## gold tin indium antimonide AuSn₄InSb₄ (P2, no. 3), at a pressure of 3 GPa
PBEsol results
volume: 25.3 Å³/atom

## TiCo2Si6 (P-3m1), -3% biaxial strain in the (11-20) plane
PET-OMat-S (machine-learned potential) results
volume: 13.7 Å³/atom

## Zr2NiAu (Pmc21)
HSE06 results
volume: 18.5 Å³/atom

## Ti-Ir-Al compound TiIr₄Al₃ (P4/mmm, no. 123)
PBEsol results
volume: 13.8 Å³/atom

## trirutile Ta₂ZnO₆, (100) in-plane biaxial strain of +0.5%
MACE-MPA-0 (machine-learned potential) results
volume: 11.9 Å³/atom
measured: unstrained Ta2ZnO6 (Pbcn): volume = 11.32 Å³/atom (diffraction)

## zirconium nickel germanide ZrNi₃Ge₄ (Pm, no. 6)
MACE-MPA-0 (machine-learned potential) results
volume: 15.5 Å³/atom

## Ni₂Ce₃B₂N₃ (I4/mmm, no. 139), (001) in-plane biaxial strain of +1%
PBEsol results
volume: 12.7 Å³/atom
measured: unstrained Ni2Ce3B2N3 (I4/mmm): volume = 13.01 Å³/atom (diffraction)

## titanium tin sulfide TiSn₄S₁₀ (P3̄m1, no. 164)
rev-vdW-DF2 results
volume: 22.2 Å³/atom